DFT results

Ca2Mn2SbAsH2 [P21/m, No. 11], superlattice with 2/2 periodicity by GGA-PBEsol (remark: not the ground state) -> formation energy -0.5 eV/atom
yuanjiangite (AuSn) by r2SCAN+D3(BJ)-ATM -> formation energy -0.1 eV/atom [experiment: formation enthalpy = -30.5 kJ/mol (at 273 K, by metal solution calorimetry)]